First-principles data

Formula  Symmetry  Case  experimental value  Functional  Remark  Result
Al6Cu2NiCo  P3m1  neutral Al monovacancy (next to 6 Al, 3 Co and 3 Cu), vs. pure elements, 30 atoms/cell  -  r2SCAN  -  defect formation enthalpy ΔHf 2.95 eV
SnGeS4  I-4  -  -  HSE06@PBE  -  calculated largest gap near EF 3.054 eV; calculated HOMO-LUMO gap 3.054 eV
NiSi2  Fm-3m  Bi substituting for Si, 12.5% Bi  -  LDA  -  lattice constant a 5.562 Å; ⟨dNN⟩ (dopant site, 4-fold coordination) 2.557 Å; per-atom volume change ΔV/V0 11.71 %
(11-20)-oriented Al2NP surface  R3m  thickness t = 10.3 Å  -  rSCAN  -  VBM depth below vacuum 5.14 eV
Mg3CdSTe3  Pmm2  -  -  MACE-MPA-0 (machine-learned potential)  -  bulk modulus B0 39 GPa
cubic perovskite ZrBaO3  -  N substituting for O, N doping level: 4.76%  -  PBEsol  -  total spin moment ms of the cell 1 Bohr magnetons
MoWTaP3  P3m1  Zr substituting for Ta, 1/4 substitution  -  r2SCAN  -  energy of substitution -0.74 eV
Zn2MgO3  P-3m1  neutral Zn monovacancy, biaxial ε∥ = +3% in (0001) ({111} in cubic indices), 24 atoms/cell  -  PBE+D3(BJ)  -  total spin moment ms of the cell 2 Bohr magnetons; maximum spin magnetic moment on a single atom 0.308 Bohr magnetons
CaAl2C2  P2/m  (110) surface, 5.0 Å film  -  PBE  -  mean nearest-neighbour (NN) spacing 2.050 Å; height difference between the highest and lowest nuclei in the film 3.133 Å; shortest interatomic contact 1.882 Å
Zn6Al3GaO12  Pm  -  -  PBE  -  V/N 11.1 A^3/atom
InGaN2  -  (11-20) film, about 8 Å thick (on the ordered crystal's own axes), with Sc for the outermost In  -  PBEsol  -  VBM depth below vacuum 4.37 eV
SnHfSi2O8  P1  -  -  PBE  -  mean bond length at the Hf site for 4-fold coordination 1.948 Å
Hf3Nb2C5  C2/m  S substituting for C (site 3 of 3), 1 in 15  -  r2SCAN  -  density of states within about 0.4 eV of the Fermi energy 0.256 states/eV per atom
CdI2-type HfS2  -  two-dimensional (2D) nanosheet, 3 layers thick  -  PBE+D3(BJ)  -  electron band mass 0.44 m_e
Li2PdGa  F-43m  (110) surface, 8.5 Å film  -  PBE  -  surface energy γ 0.99 J/m^2
HgZnSeTe  P3m1  -  -  PBEsol  -  V/N 28.3 A^3/atom
(100)-oriented matlockite PbFCl surface  -  thickness t = 6.1 Å  -  PBEsol  -  surface energy γ 0.37 J/m^2
(11-20)-oriented SnNaS2 surface  R-3m  thickness t = 7.7 Å  -  PBEsol  -  surface energy γ 0.20 J/m^2
4H-ZnS  P63mc  -  volume 19.81 Å³/atom (4-layer polytype, diffraction)  PET-OMat-S (machine-learned potential)  -  V/N 20.2 A^3/atom
alpha-AlCuCl4  -  neutral Cu monovacancy, calculated in a cell of 24 atoms  undoped AlCuCl4 (P-42c): optical gap 4.3 eV (powder, diffuse reflectance edge)  PBE0  -  calculated largest gap near EF 4.681 eV; calculated HOMO-LUMO gap 0.000 eV; total spin moment ms of the cell 1 Bohr magnetons; maximum spin magnetic moment on a single atom 0.347 Bohr magnetons
Sb2Ge3O9  -  Al substituting for Ge in a sheet, 1/6 substitution  -  PBEsol+D3  -  VBM depth below vacuum 6.00 eV
Ca2In2O5  Ima2  Hg substituting for In (4-fold site), 1 in 8  -  PET-OMat-S (machine-learned potential)  -  energy of substitution 3.47 eV
GeSb2Se2Te2  R3m  two-dimensional (2D) nanosheet, 1 layer thick  -  rev-vdW-DF2  doubtful  conduction band minimum below the vacuum level 5.07 eV
rock-salt RbCl  Fm-3m  (001) surface, 13.1 Å film  bulk RbCl (NaCl structure, Fm-3m): band gap 8.35 eV  HSE06  -  calculated Eg (direct) 5.992 eV
(100)-oriented In2TeS surface  Pmn21  thickness t = 6.3 Å  -  PBEsol  -  conduction band minimum below the vacuum level 4.80 eV
Mg2Zn2S3Se  P3m1  -  -  PBEsol  -  lattice constant a 3.944 Å; unit-cell edge length c 12.86 Å
AlGaAs2  P3m1  -  -  HSEsol  -  calculated largest gap near EF 1.623 eV; calculated HOMO-LUMO gap 1.623 eV
Zr2Ga  I4/mcm  (100) surface, 9.9 Å film  bulk Zr2Ga (C16, I4/mcm): band gap 0 eV (a metal, no gap)  r2SCAN  -  calculated bandgap energy 0.00 eV
MoGeSi  Cmcm  -  -  PBE  -  Hill shear modulus 154.8 GPa; Hill-averaged Young's modulus 362.1 GPa
1T-PtSe2  -  Bi substituting for Se, 1-in-18 doping, with +1.6% equibiaxial strain parallel to (0001)  -  PBE+D3(BJ)  -  energy of substitution 0.24 eV
NbMoS4  P-6m2  -  -  LDA  -  density of states within about 0.4 eV of the Fermi energy 0.365 states/eV per atom
HfZrNb2O8  Pm  -  -  PBEsol  -  lattice constant a 5.348 Å; b lattice parameter 3.279 Å; unit-cell edge length c 7.809 Å; calculated density 7.396 g/cm^3; mean nearest-neighbour (NN) spacing 2.065 Å; cell angle beta (conventional cell) 106.9 deg